{"formula": "WMoS2Se2", "sg": "P-6m2", "case": "+1.5% biaxial strain in the (0001) plane", "xc": "PBEsol", "theoretical band gap [eV]": 0.30, "experimental value": "WMoS2Se2 (alloy, P63/mmc): optical gap 1.74 eV (nanostructure, UV-Vis absorbance)"}
{"formula": "Mg2TeS", "sg": "P-4m2", "xc": "PBEsol", "theoretical band gap [eV]": 1.61}
{"formula": "Mg₂GeSnN₄", "sg": "Pc", "case": "-1% biaxial strain in the (001) plane", "xc": "HSE06@PBE", "theoretical band gap [eV]": 2.85}
{"formula": "HfNI (hafnium nitride iodide)", "case": "freestanding sheet, -1% biaxial strain in its plane", "xc": "HSEsol", "theoretical band gap [eV]": 1.69}
{"formula": "Ag2Sc2TeSe3", "sg": "Fmm2", "case": "on the lattice of Ag2In2TeSe3", "xc": "HSE06", "theoretical band gap [eV]": 2.08}
{"formula": "SiSb₂O₇", "sg": "P6₃/m", "xc": "r2SCAN", "theoretical band gap [eV]": 2.56}
{"formula": "ZrTiO₄ (zirconium titanate)", "sg": "P4̄m2", "xc": "PBEsol", "theoretical band gap [eV]": 2.40, "experimental value": "ZrTiO4 (alloy, Pbcn): band gap 3.65 eV (diffuse reflectance at room temperature)"}
{"formula": "SnZnS₂", "sg": "P6̄m2", "case": "at 0.5 GPa", "xc": "LDA", "theoretical band gap [eV]": 0.33}
{"formula": "Ca₂HfZrO₆", "sg": "Fm3̄m", "xc": "HSE06", "theoretical band gap [eV]": 5.10}
{"formula": "HfTi3O8", "sg": "C2/m", "case": "+3% biaxial strain in the (100) plane", "xc": "HSE06", "theoretical band gap [eV]": 3.33}
{"formula": "tetragonal barium peroxide", "sg": "I4/mmm", "case": "+2% biaxial strain in the (110) plane", "xc": "PBEsol", "theoretical band gap [eV]": 2.16}
{"formula": "PaOBr₃ (protactinium oxytribromide)", "sg": "C2/m", "case": "+3.6% shear strain between [100] and [010]", "xc": "r2SCAN+D3(BJ)", "theoretical band gap [eV]": 2.07}